## fergusonite LaNbO4 (C2/c), Hf substituting for Nb, 1 in 4
r²SCAN results
unit cell dimension a: 7.322 Å
cell parameter along the b axis: 11.50 Å
cell length c: 5.208 Å
doped-site bond distance d_avg, averaged over the 4 nearest neighbours: 2.012 Å
volume change per atom: -0.129 %

## NbVMn2 (P4/mmm, No. 123), Mg_Mn, with 25% magnesium
r²SCAN results
unit cell dimension a: 2.983 Å
cell length c: 6.199 Å
doped-site bond distance d_avg, averaged over the 14 nearest neighbours: 2.820 Å
volume change per atom: 6.526 %

## Pd2P (Fm-3m, No. 225), Zn_Pd, sublattice concentration 1/16
r²SCAN results
unit cell dimension a: 5.693 Å
doped-site bond distance d_avg, averaged over the 4 nearest neighbours: 2.468 Å
volume change per atom: 0.121 %

## TiTa3Mn8 (P3m1, No. 156), vanadium atom occupying a tantalum lattice site (next to 12 Mn, 3 Ta and 1 Ti), sublattice concentration 1/9
GGA-PBEsol results
unit cell dimension a: 4.717 Å
cell length c: 7.752 Å
doped-site bond distance d_avg, averaged over the 16 nearest neighbours: 2.776 Å
volume change per atom: -0.809 %

## Sr2Cu3O5 (Cmmm), S substituting for O (site 2 of 3), 1 in 20
r²SCAN results
unit cell dimension a: 3.966 Å
cell parameter along the b axis: 19.53 Å
cell length c: 3.489 Å
doped-site bond distance d_avg, averaged over the 3 nearest neighbours: 2.095 Å
volume change per atom: 2.793 %

## Ti2SbS (R3m, No. 160)
r²SCAN results
unit cell dimension a: 3.564 Å
cell length c: 19.37 Å

## ZrPdGe (Pnma, No. 62)
r²SCAN results
unit cell dimension a: 6.705 Å
cell parameter along the b axis: 3.965 Å
cell length c: 7.734 Å
volumetric mass density: 8.731 g/cm3
mean nearest-neighbor separation: 2.623 Å
shortest interatomic contact: 2.544 Å
measured: a = 6.677, b = 3.954, c = 7.702 Å (quoted from experiment, on the paper's own axes)

## NiAs-type AuSn
r²SCAN results
unit cell dimension a: 4.359 Å
cell length c: 5.596 Å
measured: a = 4.31, c = 5.5 Å (NiAs type, composition may deviate from nominal)

## HfSb2 (P4/nmm, No. 129)
r²SCAN results
unit cell dimension a: 4.131 Å
cell length c: 8.520 Å
volumetric mass density: 9.640 g/cm3
mean nearest-neighbor separation: 2.980 Å
average distance from Sb to its 5 nearest neighbors: 3.010 Å

## SrPtAs (I41md, No. 109), Y_Sr, sublattice concentration 1/10
r²SCAN results
unit cell dimension a: 4.281 Å
cell length c: 14.98 Å
doped-site bond distance d_avg, averaged over the 12 nearest neighbours: 3.204 Å
volume change per atom: -1.311 %

## LiNbO3-type ZnTiO3, In_Ti, sublattice concentration 1/14
r²SCAN results
unit cell dimension a: 5.099 Å
cell length c: 13.81 Å
doped-site bond distance d_avg, averaged over the 3 nearest neighbours: 2.083 Å
volume change per atom: 1.023 %

## CaSb (R3m, No. 160)
r²SCAN results
unit cell dimension a: 4.885 Å
cell length c: 19.21 Å

## Hg5Zn3Te8 (P1, No. 1), Al_Zn (site 2 of 3), sublattice concentration 1/6
r²SCAN results
unit cell dimension a: 4.503 Å
cell parameter along the b axis: 10.21 Å
cell length c: 12.06 Å
doped-site bond distance d_avg, averaged over the 4 nearest neighbours: 2.677 Å
volume change per atom: 1.272 %

## MgCd3Se4 (P-43m, No. 215), Sb_Se, sublattice concentration 1/16
r²SCAN results
unit cell dimension a: 6.114 Å
doped-site bond distance d_avg, averaged over the 4 nearest neighbours: 2.758 Å
volume change per atom: 1.401 %

## Nb3Rh (Pm-3n, No. 223), Sn_Rh, sublattice concentration 1/8
r²SCAN results
unit cell dimension a: 5.166 Å
doped-site bond distance d_avg, averaged over the 12 nearest neighbours: 2.921 Å
volume change per atom: 1.022 %

## Nb14FePt (P4/mmm, No. 123)
r²SCAN results
unit cell dimension a: 6.496 Å
cell length c: 6.527 Å

## CaNiAsN (P4/nmm), Sr substituting for Ca, 1 in 8
r²SCAN results
unit cell dimension a: 3.712 Å
cell length c: 8.675 Å
doped-site bond distance d_avg, averaged over the 5 nearest neighbours: 2.651 Å
volume change per atom: 1.234 %

## scheelite-type BaMoO4 (I41/a, No. 88), Sr_Ba, with 12.5% strontium
HSE results
unit cell dimension a: 5.599 Å
cell length c: 12.71 Å
doped-site bond distance d_avg, averaged over the 8 nearest neighbours: 2.692 Å
volume change per atom: -1.525 %

## Na2BaSiSe4 (I-42m, No. 121)
r²SCAN results
unit cell dimension a: 7.427 Å
cell length c: 8.161 Å

## Fe5Ni3 (R3m, No. 160)
r²SCAN results
unit cell dimension a: 2.530 Å
cell length c: 49.64 Å

## ZrMo2ReS8 (Pmm2, No. 25), Bi_Mo (site 2 of 2), sublattice concentration 1/4
r2SCAN+D3(BJ) results
unit cell dimension a: 3.421 Å
cell parameter along the b axis: 12.09 Å
cell length c: 5.706 Å
doped-site bond distance d_avg, averaged over the 6 nearest neighbours: 2.679 Å
volume change per atom: 5.662 %

## SrZn4Ge3 (P4/mmm), Hf substituting for Sr, 12.5% Hf
r²SCAN results
unit cell dimension a: 4.410 Å
cell length c: 7.882 Å
doped-site bond distance d_avg, averaged over the 16 nearest neighbours: 3.383 Å
volume change per atom: -0.419 %

## Rb2AsOF5 (I4mm, No. 107)
HSE results
unit cell dimension a: 5.980 Å
cell length c: 9.218 Å
volumetric mass density: 3.595 g/cm3
mean nearest-neighbor separation: 2.042 Å
shortest interatomic contact: 1.654 Å

## TaNb2SiC4 (P3m1, No. 156), B_C (next to 3 Nb and 1 Si), sublattice concentration 1/16
r²SCAN results
unit cell dimension a: 3.303 Å
cell length c: 11.26 Å
doped-site bond distance d_avg, averaged over the 4 nearest neighbours: 2.128 Å
volume change per atom: 0.733 %

## Cd4HgS3Te2 (Cm, No. 8)
HSE results
unit cell dimension a: 14.45 Å
cell parameter along the b axis: 4.358 Å
cell length c: 10.64 Å

## YMn2B2 (I4/mmm, No. 139), C_B, sublattice concentration 1/10
r²SCAN results
unit cell dimension a: 3.573 Å
cell length c: 9.962 Å
doped-site bond distance d_avg, averaged over the 4 nearest neighbours: 1.980 Å
volume change per atom: -0.997 %

## CsBeCuS2 (Cmme)
r²SCAN results
unit cell dimension a: 5.565 Å
cell parameter along the b axis: 13.44 Å
cell length c: 6.008 Å

## Si6C (R3m, No. 160), S_C (site 1 of 2), sublattice concentration 1/8
r²SCAN results
unit cell dimension a: 3.685 Å
cell length c: 63.17 Å
doped-site bond distance d_avg, averaged over the 4 nearest neighbours: 2.662 Å
volume change per atom: 2.129 %

## CdGeN2 (I-42d, No. 122), Ag_Cd, with 6.25% silver
r²SCAN results
unit cell dimension a: 4.928 Å
cell length c: 8.588 Å
doped-site bond distance d_avg, averaged over the 4 nearest neighbours: 2.272 Å
volume change per atom: -0.120 %

## Pd5Cu2Sb (Fmmm, No. 69), Ga_Sb, sublattice concentration 1/4
r²SCAN results
unit cell dimension a: 9.156 Å
cell parameter along the b axis: 9.154 Å
cell length c: 11.36 Å
doped-site bond distance d_avg, averaged over the 10 nearest neighbours: 2.644 Å
volume change per atom: -1.388 %

## RhNiZn2 (Fm-3m, No. 225)
r²SCAN results
unit cell dimension a: 5.854 Å

## Ta2MoVS8 (Pmm2, No. 25), Cl_S (next to 2 Ta and 1 V), with 6.25% chlorine
r2SCAN+D3(BJ) results
unit cell dimension a: 3.254 Å
cell parameter along the b axis: 12.23 Å
cell length c: 5.647 Å
doped-site bond distance d_avg, averaged over the 3 nearest neighbours: 2.532 Å
volume change per atom: 0.137 %